Computed values

[mBJ] BaPbZr2O6 (barium lead zirconium oxide) (P4/mmm) (remark: doubtful): hole eff. mass (directional harmonic avg.) = 0.687 mₑ
[PBE+D3(BJ)] TaMoS2Se2 (P3m1), neutral Se vacancy (next to 3 Ta), cell size N_atoms = 24: density of states within about 0.4 eV of the Fermi energy = 0.229 states/eV per atom
[DFT (PBEsol)] (0001)-oriented β-germanium nitride surface, 6.2 Å thick: electron affinity = 5.04 eV
[DFT-LDA] (0 1 0)-oriented ordered Ge0.5Si0.5O2 surface (Cmmm), 15.3 Å thick (remark: doubtful: it includes the strain energy of another functional's geometry): surface energy γ = 1.40 J m⁻²
[MACE-MPA-0 (machine-learned potential)] Mg3ZnSn2O8 (R-3m): Hill-averaged shear modulus G_H = 63.72 GPa, Young's modulus (Voigt–Reuss–Hill average) = 167.4 GPa, largest normal-mode wavenumber at the simulation cell's Brillouin-zone center = 662.3 1/cm, ΔH_mix relative to Zn2SnO4 (Fd-3m) and Mg2SnO4 (Fd-3m) = -4.887 meV per atom, isotropic Poisson ratio (VRH) = 0.313, longitudinal wave speed c_L in a polycrystal = 6.778 km/s
[DFT (PBEsol)] scheelite-type zirconium germanate: atomic volume = 10.4 Å³ per atom [lab value: volume 10.41 Å³/atom (diffraction)]
[DFT (PBE)] (10-10)-oriented ordered Mg0.5Zn0.5O surface (R-3m), 3.5 Å thick: electron affinity = 4.08 eV
[DFT (PBE)] IrNiSi2 (iridium nickel silicide) (Pmc21), (0 1 0)-oriented surface, 6.0 Å thick: average distance from each atom to its closest neighbor = 2.300 Å, slab thickness between the outermost nuclei = 4.869 Å, shortest nearest-neighbor distance = 2.299 Å
[r2SCAN meta-GGA] copper chromium diselenide (CuCrSe2) (R3m), Co replacing Cu, x_Co = 14.3%: a-axis length = 3.729 Å, length of lattice vector c = 19.04 Å, average nearest-neighbor distance at the 5-coordinate dopant site = 2.455 Å, relative change in volume per atom = 0.052 %
[SevenNet-0 (machine-learned potential)] GaAlO3 (gallium aluminum oxide) (P1), neutral O vacancy (site 5 of 6), relative to the pure elements, supercell of 30 atoms: defect formation enthalpy ΔH_f = 5.17 eV
[HSEsol] (1 0 0)-oriented θ-alumina surface, 11.6 Å thick: theoretical direct gap E_g,dir = 6.118 eV [lab value: bulk Al2O3 (α, R-3c): band gap 8.7 eV (single crystal)]
[DFT (PBEsol)] (11-20)-oriented ordered GaP0.4As0.6 surface (R3m), 7.9 Å thick: average distance from each atom to its closest neighbor = 2.382 Å, slab thickness between the outermost nuclei = 6.589 Å, shortest nearest-neighbor distance = 2.320 Å
[r2SCAN meta-GGA] TaTiCN (P4/mmm): density of states within about 0.4 eV of the Fermi energy = 0.345 states/eV per atom
[LDA+U] CaPbZrTiO6 (Pm) (remark: doubtful: it includes the strain energy of another functional's geometry): ΔH_mix relative to CaPbTi2O6 (Pmm2) and CaPbZr2O6 (Pmm2) = 3.853 meV per atom
[r2SCAN+D3(BJ)] Sn2Hf2S3Se5 (Pm), Cl replacing Se (site 2 of 5), sublattice concentration 1/10: a-axis length = 6.550 Å, b-axis lattice constant = 3.733 Å, length of lattice vector c = 12.20 Å, average nearest-neighbor distance at the 3-coordinate dopant site = 2.742 Å, relative change in volume per atom = 0.098 %
[DFT-LDA] ScGaO3 (scandium gallium oxide) (R3c), Hg replacing Ga, sublattice concentration 1/8: total spin magnetic moment of the cell = 1 μB, maximum atom-resolved spin moment = 0.120 μB
[r2SCAN meta-GGA] ordered Mg0.6Zn0.4O (C2/m), neutral O vacancy (next to 3 Mg and 3 Zn), relative to the pure elements, supercell of 30 atoms (remark: doubtful: it includes the strain energy of another functional's geometry): defect formation enthalpy ΔH_f = 5.62 eV
[DFT (PBEsol)] NbSiC2 (P63mc), neutral Nb vacancy, 32-atom cell, from the pure elements (remark: doubtful: it includes the strain energy of another functional's geometry): defect formation enthalpy ΔH_f = 3.45 eV
[r2SCAN+D3(BJ)] ordered InAs0.8Sb0.2 (Cm), neutral O in an interstitial position, relative to the pure elements, supercell of 30 atoms (remark: doubtful: it includes the strain energy of another functional's geometry): defect formation enthalpy ΔH_f = -1.01 eV
[MACE-MPA-0 (machine-learned potential)] TiWN (titanium tungsten nitride) (P3m1), neutral Ti vacancy, relative to the pure elements, supercell of 27 atoms: defect formation enthalpy ΔH_f = 3.01 eV
[r2SCAN meta-GGA] Ti-Nb-Ru-Al compound TiNbRuAl2 (I4mm), (1 1 0)-oriented surface, 8.7 Å thick: E_vac − E_F = 4.27 eV
[rev-vdW-DF2] Ta3CN2 (Amm2), (010) surface, 13.7 Å film: E_vac − E_F = 4.70 eV
[DFT-LDA] BeZnO2 (beryllium zinc oxide) (P3m1), (11-20)-oriented surface, 7.4 Å thick: electron affinity = 3.98 eV
[HSEsol] MgPbSeTe (R3m): theoretical widest gap in the density of states around E_F = 0.946 eV, theoretical E_gap (HOMO-LUMO) = 0.946 eV